{"compound": "lithium calcium silicate", "space_group": "I-42m", "method": "GGA-PBEsol", "cell volume per atom [Å3/atom]": 10.2, "observed": "volume 10.33 Å³/atom (diffraction)"}
{"compound": "GaKGe2O6", "space_group": "C222_1", "method": "PBE0", "PBE0 band gap [eV]": 5.89}
{"compound": "ZrSb", "space_group": "Cmcm", "method": "r2SCAN, from the Fermi surface", "mean intraband plasma frequency [eV]": 1.98}
{"compound": "chalcopyrite lithium aluminum telluride", "method": "r2SCAN+rVV10", "hydrostatic charge constant (dh) [pC/N]": 0.0, "highest piezoelectric charge constant in shear [pC/N]": 5.8, "maximum thickness-shear mode (TSM) coupling k² [%]": 0.4}
{"compound": "lepidocrocite-type vanadium(III) oxyhydroxide", "space_group": "Cmc2_1", "method": "r2SCAN+D4", "largest site-resolved magnetic moment [Bohr magnetons]": 1.46, "μ_0M_s [T]": 0.00, "E(lowest non-FM order) − E(FM) [meV per magnetic atom]": -15}
{"compound": "SrBa3Na4H12", "space_group": "Pm", "method": "GW (G0W0 from r2SCAN)", "calculated band gap [eV]": 4.97}
{"compound": "LiAuSb", "space_group": "F-43m", "method": "r²SCAN", "phonon-limited resistivity at 300 K along the most conductive direction (r2SCAN) [micro-ohm cm]": 12.47, "resistivity anisotropy ρ_max/ρ_min (r2SCAN)": 1, "electrical resistivity due to phonon scattering at 77 K, calculated with Ziman's formula and the r2SCAN functional [micro-ohm cm]": 2.35, "temperature coefficient of the phonon-limited resistivity at 300 K in r2SCAN [% per K]": 0.354, "τ_Drude (300 K, r2SCAN) [fs]": 9.7, "plasma energy ħω_p (r2SCAN) [eV]": 6.37}
{"compound": "CaZnF4", "space_group": "I41/a", "method": "r²SCAN", "Debye average elastic wave velocity (vm) [km/s]": 2.30, "max. P-wave velocity VP over all directions [km/s]": 5.92, "slowest speed of sound in any crystal direction [km/s]": 0.77, "polycrystalline acoustic impedance [MRayl]": 20.1, "minimum lattice thermal conductivity at 300 K (Cahill model) [W m⁻¹ K⁻¹]": 0.85}
{"compound": "monosodium phosphoramidate", "space_group": "P6_3", "method": "r2SCAN, for one domain at 0 K", "unsigned longitudinal piezoelectric modulus d in the c direction [pC/N]": 8.8}
{"compound": "SnBaTl2Se4", "space_group": "I-42m", "method": "HSE", "calculated band gap [eV]": 1.55}
{"compound": "InRbSBr2", "space_group": "Cmce", "method": "r2SCAN+rVV10", "modulus of rigidity [GPa]": 6.6, "Young's modulus [GPa]": 17.5}
{"compound": "BiCsO2", "space_group": "C2/c", "method": "r2SCAN+rVV10", "orientation-averaged dn/dp [10⁻³ per GPa]": 34.33, "largest stress-optical coefficient [per TPa]": 40.59, "maximum acousto-optic figure of merit M2 for longitudinal waves [10⁻¹⁵ s³/kg]": 68.93, "maximum n⁷p²/(ρv) for Brillouin scattering [10⁻⁹ m² s/kg]": 456}
{"compound": "BeW2B", "space_group": "Amm2", "method": "r²SCAN", "solar absorptance of a flat surface [%]": 40, "plasmonic quality factor −ε1/ε2 at 633 nm": 0.05, "reflectance at 633 nm [%]": 50, "reflectance contrast between polarisations at 633 nm [points]": 14, "ωp,mid/ωp,max (principal values)": 0.91}
{"compound": "FeCaO2", "space_group": "P-42_1m", "method": "HSE", "cell volume per atom [Å3/atom]": 12.8, "observed": "FeCaO2 (P4/mmm): volume 12.69 Å³/atom (diffraction)"}
{"compound": "Th2CeO6", "space_group": "P-3m1", "method": "r2SCAN+rVV10", "E_form [eV atom⁻¹]": -4.08}
{"compound": "SrGe2OF4", "space_group": "I4/mmm", "method": "the Bethe-Salpeter equation (on r2SCAN's bands)", "Eb^BSE (lowest singlet exciton) [eV]": 0.534, "splitting between the lowest singlet and the lowest bright exciton [meV]": 0.000, "total oscillator strength of the first bright excitonic transition [per nm³]": 4.35, "f_osc (first bright exciton, optimal polarization) [per nm³]": 6.5, "exciton singlet–triplet splitting [meV]": 644.9}